Simulation summary

When Al₄NAs₃ [Amm2, #38] (+1.5% biaxial strain in the (001) plane) is calculated with r2SCAN, the lattice constant a is 3.840 Å, the lattice constant b is 7.718 Å, the lattice constant c is 10.48 Å, the density is 3.705 g/cm³, the mean distance to the nearest neighbour is 2.197 Å and the shortest distance from N to its first shell of neighbours is 1.973 Å. When Ti4Ta4Se3S [I4mm] is calculated with r2SCAN+D3(BJ), the lattice constant a is 4.706 Å, the lattice constant c is 19.33 Å, the density is 9.187 g/cm³ and the mean distance to the nearest neighbour is 2.597 Å. We ran HSE06 on CaCl₂ [P4₂/mnm, #136] and found that its lattice constant a is 6.431 Å, its lattice constant c is 4.192 Å, its density is 2.126 g/cm³ and its mean distance to the nearest neighbour is 2.753 Å. In experiments on CaCl2 (hydrophilite, Pnnm), the density is 2.22 g/cm³ (synthetic). We ran r2SCAN on GaAl2BP4 [Amm2] and found that its lattice constant a is 3.696 Å, its lattice constant b is 7.413 Å, its lattice constant c is 10.61 Å, its density is 2.951 g/cm³ and its mean distance to the nearest neighbour is 2.184 Å. When CuNiO₂ [C2/m, #12] (+0.5% biaxial strain in the (001) plane) is calculated with r2SCAN (remark: doubtful), the lattice constant a is 5.450 Å, the lattice constant b is 2.834 Å, the lattice constant c is 5.559 Å, the density is 6.679 g/cm³, the mean distance to the nearest neighbour is 1.987 Å and the shortest distance from Cu to its first shell of neighbours is 1.967 Å. We ran r2SCAN on Hf₂CrMn₃ [R3̄m, #166] (remark: doubtful) and found that its lattice constant a is 5.189 Å, its lattice constant c is 11.98 Å, its density is 10.23 g/cm³, its mean distance to the nearest neighbour is 2.636 Å, its shortest distance from Hf to its first shell of neighbours is 2.915 Å and its longest distance from Hf to its first shell of neighbours is 3.161 Å. When AsOF [P-1] (at 4 GPa) is calculated with r2SCAN+D3(BJ), the lattice constant a is 3.926 Å, the lattice constant b is 4.497 Å, the lattice constant c is 4.780 Å, the density is 4.678 g/cm³, the mean distance to the nearest neighbour is 1.779 Å and the shortest distance from F to its first shell of neighbours is 1.775 Å. When ZrAuGa [P6₃mc, #186] is calculated with r2SCAN, the lattice constant a is 4.380 Å, the lattice constant c is 6.708 Å, the density is 10.66 g/cm³ and the mean distance to the nearest neighbour is 2.676 Å. When HgSe [P3₂21, #154] is calculated with HSE06, the lattice constant a is 4.534 Å, the lattice constant c is 9.931 Å and the density is 7.877 g/cm³. Experimentally, HgSe (tiemannite, F-43m) has a density of 8.3 g/cm³. We ran r2SCAN on AlBN₂ [Pmc2₁, #26] (at 4 GPa) and found that its lattice constant a is 2.809 Å, its lattice constant b is 4.982 Å, its lattice constant c is 4.533 Å, its density is 3.444 g/cm³, its mean distance to the nearest neighbour is 1.651 Å and its shortest distance from Al to its first shell of neighbours is 1.827 Å. When LaAgSi [I41md] is calculated with r2SCAN, the lattice constant a is 4.323 Å, the lattice constant c is 15.31 Å, the density is 6.379 g/cm³, the mean distance to the nearest neighbour is 2.775 Å, the shortest distance from La to its first shell of neighbours is 3.301 Å and the longest distance from La to its first shell of neighbours is 3.368 Å. When TiO₂(B) [C2/m, #12] (+1.5% uniaxial strain along [001]) is calculated with r2SCAN, the lattice constant a is 12.15 Å, the lattice constant b is 3.722 Å, the lattice constant c is 6.658 Å, the density is 3.696 g/cm³, the mean distance to the nearest neighbour is 1.850 Å and the shortest distance from O to its first shell of neighbours is 1.768 Å. When TiO2 (C2/m) is measured, a = 12.197, b = 3.754, c = 6.535 Å (on the paper's own axes). When unstrained TiO2 (TiO2(B), monoclinic, C2/m) is measured, the density is 3.73 g/cm³. We ran HSE06 on RbTlCuAuI4 [C2] (-1% uniaxial strain along [100]) and found that its lattice constant a is 12.06 Å, its lattice constant b is 9.096 Å, its lattice constant c is 8.452 Å, its density is 5.162 g/cm³, its mean distance to the nearest neighbour is 2.788 Å and its shortest distance from Cu to its first shell of neighbours is 2.465 Å. We ran r2SCAN+D3(BJ) on TiTaSe [P4/nmm, #129] and found that its lattice constant a is 3.343 Å, its lattice constant c is 9.775 Å, its density is 9.355 g/cm³, its mean distance to the nearest neighbour is 2.635 Å and its mean distance from Se to its 5 nearest neighbours is 2.614 Å. We ran r2SCAN on Au₂AgZn [P4/mmm, #123] (at 6 GPa) and found that its lattice constant a is 2.972 Å, its density is 14.87 g/cm³, its mean distance to the nearest neighbour is 2.714 Å, its shortest distance from Ag to its first shell of neighbours is 2.868 Å, its longest distance from Ag to its first shell of neighbours is 2.972 Å and its change in volume is -4.029 %. We ran r2SCAN+rVV10 on WOBr₄ [P1, #1] and found that its lattice constant a is 3.850 Å, its lattice constant b is 6.668 Å, its lattice constant c is 6.668 Å, its density is 5.497 g/cm³, its mean distance to the nearest neighbour is 2.223 Å and its mean distance from Br to its nearest neighbour is 2.457 Å.